r2SCAN+rVV10 run on LiCuTe (P63mc) finished: V/N = 18.5 Å3/atom
Our DFT code (PBE-D3) run on LAU-type SiGeO4 with 4 NH bridges finished: bulk modulus K = 25.7 GPa, refractive index n = 1.500, DC dielectric constant = 4.38
r2SCAN+rVV10 run on LiTl2InCl6 (Fm-3m) finished: calculated density = 4.96 g cm⁻³, formation energy with respect to competing phases = 6 meV per atom, cohesive energy E_c = 3.20 eV per atom
Our DFT code (PBEsol) run on Ge: germanium with 2 O and 1 Si added, structure 98b30d finished: energy relative to the starting structure = 0.02 eV
r²SCAN run on Zr2Ga3 (Immm), spin-restricted finished: enthalpy of formation = -0.65 eV per atom
r²SCAN run on Th3CuAl5 (P-62m) finished: calculated density = 7.18 g cm⁻³, formation energy with respect to competing phases = 19 meV per atom, cohesive energy E_c = 4.86 eV per atom, Fermi-level density of states = 0.58 per eV per atom
HSE06 run on CsOH (Pnma) finished: calculated VBM–CBM gap = 4.89 eV
the free ion's multiplets run on GdHSe (P-6m2) finished: 300 K effective moment of the f-block ion in the free-ion limit = 7.9 μ_B
r²SCAN run on PtSi51 (P1) finished: V/N = 20.1 Å3/atom
r²SCAN run on Na3CuF4 (P-3m1) finished: calculated density = 3.30 g cm⁻³, formation energy with respect to competing phases = 54 meV per atom
HSE06 with charged-cell correction run on MoS2–WS2 alloy (30% WS2) doped with Nb to 10^20.7 cm⁻³, grown at 1100 °C, anion share 0.75 and a hydrogen partial pressure of 10^−4 bar, with a post-growth anneal at 675 °C (remark: hydrogen from H2 or its compound with the anion, whichever gives it the lower chemical potential) finished: acceptor depth = 0.170 eV
GGA-PBE run on CeRh2Si2 (I4/mmm) finished: maximum local magnetic moment = 0.52 μ_B, spontaneous magnetization = 0.08 T, magnitude of the spin polarization at the Fermi level = 37 %, energy by which FM order is favored over the best competing order = 6 meV per magnetic atom [measured: ordered moment 1.5 μB (for Ce, at one third of the Néel temperature)]
Our DFT code and PySCF (periodic CASCI) run on Cr³⁺:K2LiAlF6 (p = 8 GPa) finished: ²E energy = 1.932 eV, Franck–Condon excitation energy of the ⁴T_2 state = 2.029 eV, Stokes shift of the ⁴T_2 state = 0.351 eV, energy of the emitted photon = 1.678 eV
HSE06 defect energies with mass action run on MoS2, doped with 10^20.5 cm⁻³ Nb, grown at 1100 °C with anion share 0.85 finished: log10 of the free hole concentration p in cm⁻³ = 20.50, log₁₀ solid solubility (cm⁻³) = 20.67, supersaturation expressed as a chemical potential difference = -0.122 eV
PET-MAD corrected by r2SCAN+rVV10, by classical dynamics run on BaAg2S2 (P-3m1), element: Ag, temperature: 600, vacancies: 4 finished: log₁₀ of the silver self-diffusion coefficient (or its upper limit) from molecular dynamics with a DFT-corrected interatomic potential at 600 K with 4% of Ag sites vacant = -5.69 cm²/s, log₁₀ σ_Ag (ionic, 600 K, 4% of Ag sites vacant, MD with DFT-corrected potential, value or upper limit) = -0.64 S/cm, Ag diffusion activation energy E_a (4% of Ag sites vacant, MD with a DFT-corrected MLIP) = 0.26 eV
r2SCAN+rVV10 run on TlSbO3 (Fd-3m) finished: calculated density = 8.41 g cm⁻³, formation energy with respect to competing phases = 49 meV per atom, cohesive energy E_c = 4.12 eV per atom
r²SCAN run on BaGeSi3O9 (Ama2) finished: magnetic moment per atom = 0.00 μ_B/atom
r2SCAN+rVV10 run on Ca2RuPd (Fm-3m) finished: calculated density = 6.00 g cm⁻³, formation energy with respect to competing phases = 408 meV per atom, cohesive energy E_c = 3.87 eV per atom, Fermi-level density of states = 0.62 per eV per atom
HSE06+D3 run on Tl2Cu2GeS4 (Ccce) finished: enthalpy of formation = -0.41 eV per atom
PBE barriers and bonds in kinetic Monte Carlo run on Au/Pd(100) (ε = −2%, T = 285 K, F = 0.01 ML/s) finished: log₁₀(N_isl/cm⁻²) = 12.58, uncovered fraction of the seed surface after depositing 1 ML = 3.76 %
r²SCAN run on Ti3As4Se2S4 (P-3m1), (0001) face finished: surface formation energy = 0.05 J/m2
r2SCAN+rVV10 run on CsBePSe4 (I-4) finished: magnetic moment per atom = 0.00 μ_B/atom
r²SCAN run on PtIn6Ga2O8 (Fm-3m) finished: enthalpy of formation = -1.67 eV per atom
Our DFT code (PBEsol) run on Si: the Si(001) surface with 1 F added and 3 Si removed, structure 972ea4 finished: energy relative to the starting structure = -0.19 eV